Calculated properties

formula  symmetry  case  theory  remark  result  lab value
ZnLiRbO2  P3m1  keeping the KLiZnO2 lattice  HSE06  -  calculated minimum vertical band gap 3.772 eV  -
zinc-blende AlP  F-43m  +1% biaxial strain in the (110) plane  LDA  -  calculated minimum vertical band gap 2.995 eV  unstrained AlP (zincblende, F-43m): smallest direct gap = 3.62 eV (300 K, excitonic gap, photoluminescence)
InAgSiS4  I-4  -  r2SCAN  -  calculated minimum vertical band gap 2.457 eV  -
CdInSbS  R3m  -  r2SCAN0  -  calculated minimum vertical band gap 1.191 eV  -
CdScCsBr6  P312  -  HSE06  -  calculated minimum vertical band gap 4.233 eV  -
Sc2InAlN4  R-3m  +0.75% biaxial strain in the (0001) plane  rMS-RPBEl  -  calculated minimum vertical band gap 2.434 eV  -
AlGa3PAs3  Pmm2  -  r2SCAN  -  calculated minimum vertical band gap 1.527 eV  -
Ba2NaKBr6  R3  biaxial ε∥ = +0.75%, (0001) plane  evGW@r2SCAN  -  calculated minimum vertical band gap 7.553 eV  -
AlScCu2Se4  I-42m  -  vdW-DF3-opt1  -  calculated minimum vertical band gap 1.236 eV  -
Rb2YScSe4  P2/m  +2.4% uniaxial strain along [001]  evGW@r2SCAN  -  calculated minimum vertical band gap 3.771 eV  -
Pb2SeTe  P3m1  at a pressure of 0.5 GPa  HISS  -  calculated minimum vertical band gap 1.344 eV  PbSe0.5Te0.5 (alloy, Fm-3m) at ambient pressure: band gap = 0.3 eV (300 K, optical gap)
Sc2GaN3  Immm  +1.2% biaxial strain in the (001) plane  HSE06  -  calculated minimum vertical band gap 2.949 eV  -
Al5AsSb4  R3m  -  r2SCAN  -  calculated minimum vertical band gap 0.794 eV  -
PdPtSn2S8  P-1  +2.4% biaxial strain in the (100) plane  SCAN  -  calculated minimum vertical band gap 1.092 eV  -
SnC2N2O2  P-1  -  rev-vdW-DF2  -  calculated minimum vertical band gap 3.608 eV  -
SnTiS3Se  C2/m  -  HSE06  doubtful  calculated minimum vertical band gap 0.383 eV  -
Co2SbAsS2  P21  -  r2SCAN  -  calculated minimum vertical band gap 0.969 eV  -
ZrCa6Se8  Fm-3m  biaxial ε∥ = -1.5%, (001) plane  HSE06  -  calculated minimum vertical band gap 2.511 eV; E(ε) − E(0) 4.371 meV per atom; mean in-plane stress σ∥ (positive = tensile) -1.769 GPa  -
3R-InCuO2  -  [0001] axis strained uniaxially by +0.5%  GW (G0W0@PBEsol)  -  calculated minimum vertical band gap 1.894 eV  -
Lu2Se3  P21/m  -  HSE12  -  calculated minimum vertical band gap 1.965 eV; relative energy E_rel (reference: R-3c structure) 64.73 meV per atom  -
CaInAlTe4  P4/nbm  -  HSE06  -  calculated minimum vertical band gap 1.573 eV  -
Ge3CO8  P1  keeping the Si3CO8 lattice  r2SCAN  -  calculated minimum vertical band gap 4.811 eV  -
AlN  P42/mnm  -  TASK  -  calculated minimum vertical band gap 5.543 eV  AlN (F-43m): smallest direct gap = 5.93 eV (film, spectroscopic ellipsometry)
Ba2AlNbO6  Fm-3m  -  mTASK  -  calculated minimum vertical band gap 4.134 eV  -
fluorite-type BaF2  -  (110) biaxial strain, ε∥ = +1.6%, ε⊥ = 0  GLLB-SC  -  calculated minimum vertical band gap 12.58 eV  unstrained BaF2 (Fm-3m): smallest direct gap = 11.0 eV (far-UV reflectance)
Sr3Zn3BiAs2H3  R3  at 7.5 GPa  DD-r2SCANH  -  calculated minimum vertical band gap 2.209 eV  -
Cu2CdTiS2Se2  Fmm2  on the lattice of Cu2ZnTiS2Se2  PBEsol  -  calculated minimum vertical band gap 0.729 eV  -
AlRbPH  P63mc  -  HSE06  -  calculated minimum vertical band gap 3.451 eV  -
NaBaAgPbSe4  I-4  -  HISS  -  calculated minimum vertical band gap 1.685 eV; mh* (harmonic average over directions) 0.981 m_e  -
BeO  P42/mnm  +2% biaxial strain in the (110) plane  LDA (VWN)  -  calculated minimum vertical band gap 6.804 eV  unstrained BeO (P63mc): band gap = 10.6 eV
AlIn3P2As2  P3m1  [1-100] axis strained uniaxially by -1.5%  RS-DDH+SOC  -  calculated minimum vertical band gap 0.904 eV  -
Zn2GeSiP4  I-42m  -  HSE06  -  calculated minimum vertical band gap 1.345 eV; mh* (harmonic average over directions) 0.265 m_e  -